Simulation summary

SiC (P3m1), +1.5% biaxial strain in the (11-20) plane | HSEsol (remark: without LO-TO splitting) | highest optical phonon frequency at Γ 934 cm⁻¹; vs observed: unstrained SiC (3C (zinc blende), F-43m): highest zone-centre phonon = 797.5 cm⁻¹ (292 K, FTIR reflectance)
V3WSi2C2 (P3m1) | AM05+SOC | mean density of states in a window of roughly ±0.2 eV centred on EF 0.605 states/eV per atom
Sc2Rh3In2 (R-3m) | r2SCAN+SOC | volume per atom 18 A^3/atom
CaMgSb (I4/mmm) | r²SCAN | mean density of states in a window of roughly ±0.2 eV centred on EF 0.203 states/eV per atom
ZrTi3Au4 (P4mm) | PET-MAD-S 1.6 (machine-learned potential) | volume per atom 18 A^3/atom
CaMgPd2Al2 (P-3m1) | GGA-PBEsol | bulk resistivity × MFP, basal plane 9.251 10⁻¹⁶ Ω m² | (ρλ)_c 14.03 10⁻¹⁶ Ω m² | Poisson's ratio νH in the Hill approximation 0.278 | polycrystalline longitudinal sound velocity 4.756 km/s | polycrystalline shear wave velocity 2.636 km/s | Debye characteristic temperature from elastic data 328.6 K
Hf2ZrN4 (C2/m) | r²SCAN | average electron effective mass 0.60 m₀
InAl3N4 (P3m1), same cell size and shape as GaAl3N4 | G0W0+BSE | n(589 nm) with excitonic effects 2.269
Au2CuSbS4 (I-42m), same cell size and shape as Ag2CuSbS4 | GGA-PBEsol | theoretical E_gap 0.0 eV
Mg3ZnO4 (P3m1) | PBEsol on HSE06 bands + spin-orbit coupling | mean mobility of electrons over crystal directions at 300 K 187.7 cm²/(V s) | in-plane (basal) electron mobility at 300 K 208.3 cm²/(V s) | c-axis electron mobility at 300 K 146.5 cm²/(V s)
Mg2CaBN3 (P6_3/mmc) | optB88-vdW | volume per atom 15 A^3/atom
CdI2-type silicon(IV) sulfide, P = 3 GPa | LDA (VWN) | theoretical minimum direct band gap 1.851 eV
zinc blende aluminium nitride, P = 6 GPa | PET-MAD-S 1.6 (machine-learned potential) | volume per atom 10 A^3/atom; vs observed: AlN (P63mc) at ambient pressure: volume = 10.43 Å³/atom (diffraction)
Ga3AlN4 (Amm2), under uniaxial strain of +3% in the [001] direction, other dimensions fixed | HSE | theoretical E_gap 3.2 eV; vs observed: Al0.25Ga0.75N (alloy): optical gap = 4.2 eV (film, nanostructure, 10 K, approximate absorption edge, waveguide layer in GaN quantum dot heterostructure, photoluminescence excitation)
La4AlGa3 (Cm) | GGA-PBEsol | volume per atom 27 A^3/atom
LaAlTa2O8 (P2/m) | MACE-MPA-0 (machine-learned potential) | B0 170 GPa